We ran PET-OMat-S (machine-learned potential) on face-centered cubic Au and found that its polycrystalline longitudinal sound velocity is 2.723 km/s, its S-wave velocity of the polycrystalline material is 0.390 km/s and its Θ_D (elastic) is 50.68 K. As measured, it has a longitudinal speed of sound of 3240 m/s (293 K, hard drawn), a transverse speed of sound of 1.2 km/s (polycrystal, 295 K) and a Debye temperature of 165 K (compiled low-temperature limit).
When Ge3PtRu3Si [#6] is calculated with LDA, the near-Fermi-level density of states (DOS, window half-width ≈ 0.2 eV) is 0.468 states/eV per atom.
We ran PET-MAD-S 1.6 (machine-learned potential) on AlO4Ta [#12] (+1.5% uniaxial strain along [010]) and found that its energy relative to the unstrained structure is 2.382 meV per atom and its uniaxial stress (tension positive) is 4.358 GPa.
We ran PBE on LuO7Si2Y [#12] and found that its lowest zone-center optical phonon frequency (negative if imaginary) is 63.48 1/cm.